First-principles data

Crystal & Symmetry & Functional & Heat of formation [eV per atom] & measured \\
\hline
Bi$_2$In$_3$O$_8$ & C2/m, no. 12 & r²SCAN & -1.47 & - \\
Ni$_3$MnSc$_4$O$_{12}$ & P-1, no. 2 & r2SCAN+U & -2.60 & - \\
BaLa2O4 & Pnma & PBE0 & -3.29 & - \\
Pt$_3$Ge$_2$Sb & P2$_1$, no. 4 & r²SCAN & -0.43 & - \\
KNaTiCl$_6$ & P2$_1$, no. 4 & r2SCAN+U+rVV10 & -1.96 & - \\
WMoS8 & P1 & vdW-DF-cx & -0.52 & - \\
PbBiO2I & Cmcm & HSE06 & -1.07 & - \\
HgAs$_2$ & P2$_1$/c, no. 14 & r²SCAN & 0.04 & - \\
Ca$_2$Hf$_3$O$_8$ & R-3m, no. 166 & r²SCAN & -3.61 & - \\
Sn$_2$GeRuS$_4$ & Cc, no. 9 & r²SCAN & -0.36 & - \\
HgAuGaTe2I2 & P21 & r2SCAN+rVV10 & -0.26 & - \\
pyrochlore neodymium zirconate & - & r²SCAN & -3.75 & formation enthalpy = -967.24 kcal/mol (298 K) \\
Li$_2$ZnTiO$_4$ & Pmn2$_1$, no. 31 & r2SCAN+U & -2.55 & - \\
LaAgTi$_2$O$_6$ & R32, no. 155 & r2SCANh & -3.02 & - \\
Y4Ta20Bi4Sb7O4 & C2/m & r2SCAN+rVV10 & -0.79 & - \\
Lu$_6$Th$_2$V$_5$Re$_3$B$_{32}$ & Pm, no. 6 & r²SCAN & -0.73 & - \\
BaCo$_2$Sb$_2$O$_8$ & R-3, no. 148 & r2SCAN+U & -1.69 & - \\
perovskite manganese metastannate & Pnma, no. 62 & r2SCAN+U & -1.96 & - \\
Ti$_3$Sb$_4$O$_{12}$ & I-43d, no. 220 & r²SCAN & -2.28 & - \\
arsenic triselenide & R-3m, no. 166 & r2SCAN+rVV10 & -0.10 & As2Se3 (P21/c): formation enthalpy = -85.9 kJ/mol (at 298 K, by fluorine combustion calorimetry) \\
LiMg$_4$ReC$_4$ & Pmmn, no. 59 & r2SCANh & 0.13 & - \\
Li$_2$Nb$_4$O$_{11}$ & R3c, no. 161 & HSE06 & -2.63 & - \\
Ca$_2$AgBi & Fm-3m, no. 225 & r2SCAN+rVV10 & -0.68 & - \\
YAl$_2$C$_2$ & P-3m1, no. 164 & r²SCAN & -0.42 & - \\